Computed values

HISS run on hexagonal Co3Pd (10-10) in No. 194, 8.9 Å slab finished: computed bandgap energy = 0.00 eV
DFT-PBEsol run on tetragonal RuPtNi2Al2 (110) in No. 99, 3.9 Å slab finished: electronic density of states near the Fermi level (within about 0.2 eV) = 0.805 states/eV per atom
DFT (LDA) run on Li2MgZrSe4 in P2/m finished: reciprocal of the direction-averaged inverse hole effective mass = 0.382 m_0
DFT (LDA) run on Ga7Te10 in R32, Al substituting for Ga (site 1 of 3), 1 in 14 (remark: doubtful: it includes the strain energy of another functional's geometry) finished: substitutional energy = -0.12 eV
r2SCAN+rVV10 run on YScAlInN4 in P2/m finished: formation energy = -1.36 eV per atom
MS0 run on Ti3FePd12 in P-6m2, neutral Pd vacancy (next to 2 Fe, 8 Pd and 2 Ti), 48-atom cell (remark: doubtful: the average over energy may be far from the value at the Fermi level itself, and can even change the other way) finished: electronic density of states near the Fermi level (within about 0.4 eV) = 0.520 states/eV per atom, DOS spin polarization near EF = -6.70 %
vdW-DF-cx run on tetragonal Rb2MgCl2Br2 (100) in No. 139, 7.5 Å slab finished: CBM depth below vacuum = 1.48 eV
r2SCAN+D3(BJ) run on LaTlI in P-3m1, sheet, 2 layers finished: computed direct band gap = 0.999 eV
DFT (r2SCAN) run on orthorhombic Ba2CuGa7 in No. 21, Sn dopant on a Ga site (site 1 of 5), 1-in-21 replacement finished: substitutional energy = 0.18 eV
DFT-PBEsol run on tetragonal BaPtGa in No. 129 (remark: without LO-TO splitting) finished: maximum zone-center phonon frequency (no LO-TO splitting) = 186 1/cm
SevenNet-0 (machine-learned potential) run on AgGaS2 in Pna21 finished: volume = 22.2 A^3/atom; vs measured: AgGaS2 (I-42d): volume 21.30 Å³/atom (diffraction)
DFT (r2SCAN) run on HfZr2Co9 in R-3m finished: volume = 12.6 A^3/atom
DFT (r2SCAN) run on monoclinic Co2Pt3Mn4 in No. 12 (remark: doubtful: it includes the strain energy of another functional's geometry) finished: formation energy = -0.22 eV per atom
r2SCAN+D3(BJ) run on Mg7ZnO8 in Cm, S substituting for O (site 3 of 8), 1 in 32 (remark: doubtful: it includes the strain energy of another functional's geometry) finished: substitutional energy = 3.03 eV
r2SCAN+rVV10 run on triclinic CuPtF6 in No. 2, Cr dopant on a Pt site, 1-in-6 replacement finished: substitutional energy = -5.95 eV
DFT-PBEsol run on rhombohedral BaFe2B2O7 in No. 155, N dopant on an O site (2-fold site), 1-in-28 replacement (remark: not the ground state) finished: substitutional energy = 2.69 eV
DFT (LDA) run on trigonal NaSr2Ta3O9 in No. 164 finished: electronic density of states near the Fermi level (within about 0.4 eV) = 0.189 states/eV per atom
r2SCAN+D3(BJ) run on hexagonal K5AuP2 in No. 194, Rb dopant on a K site (next to 7 K and 4 P), 1-in-30 replacement finished: substitutional energy = 0.05 eV
hybrid DFT (HSE06) run on La2Rh2In in P4/mbm, (100) surface, 11.4 Å film (remark: doubtful: it includes the strain energy of another functional's geometry) finished: surface energy = 1.00 J/m2
DFT-PBEsol run on Zr5NO2, film with its surfaces parallel to the (110) planes, ~10 Å thick, indexed on the ordered crystal's axes finished: electronic density of states near the Fermi level (within about 0.2 eV) = 0.684 states/eV per atom
DFT (r2SCAN) run on Ti3S in Cmcm, (110) surface, 9.4 Å film finished: surface energy = 2.19 J/m2
DFT (r2SCAN) run on NbW4Mo in P3m1, neutral Mo vacancy, 36-atom cell finished: electronic density of states near the Fermi level (within about 0.4 eV) = 0.487 states/eV per atom
hybrid DFT (HSE06) run on CrB-type YGe (110), 3.9 Å slab finished: electron work function = 2.65 eV
DFT-PBEsol run on trigonal U2SbN2 in No. 164, S dopant on a Sb site, 1-in-6 replacement finished: unit-cell edge length a = 3.809 Å, unit cell dimension c = 7.020 Å, average distance from the impurity site to the 18 nearest atoms = 3.402 Å, volume change per atom = -1.905 %
DFT-PBEsol run on CoPt2O6, (10-10) film, about 13 Å thick (on the ordered crystal's own axes), with S for the outermost O (remark: doubtful) finished: net magnetic moment μ = 0.39 μB/atom
DFT (r2SCAN) run on tetragonal Ir3Ge in No. 140 finished: electronic density of states near the Fermi level (within about 0.4 eV) = 0.572 states/eV per atom
RS-DDH run on monoclinic bismuth sulfobromide in No. 11, neutral missing Bi atom, 24 atoms per supercell finished: computed E_LUMO − E_HOMO = 1.068 eV, net spin magnetisation per cell = 1 μ_B, maximum local spin moment = 0.247 μ_B
DFT (r2SCAN) run on monoclinic Pb3MgZnSn3S8 in No. 8 finished: reciprocal of the direction-averaged inverse hole effective mass = 0.384 m_0
optB86b-vdW run on Rh2CuSi in Fm-3m finished: electronic density of states near the Fermi level (within about 0.4 eV) = 0.451 states/eV per atom
r2SCAN+D3(BJ) run on TaSn4Se10 in P-3m1, neutral Se vacancy (site 4 of 5), 45-atom cell finished: mean outward displacement of first-shell atoms from the defect site = 0.037 Å
BEEF-vdW run on orthorhombic Ta3B4 in No. 71, Se dopant on a B site (9-fold site), 1-in-20 replacement finished: electronic density of states near the Fermi level (within about 0.4 eV) = 0.317 states/eV per atom
DFT (LDA) run on tetragonal La2Cu3GaGe4 in No. 115, In dopant on a Ge site (site 1 of 3), 1-in-16 replacement finished: electronic density of states near the Fermi level (within about 0.4 eV) = 0.268 states/eV per atom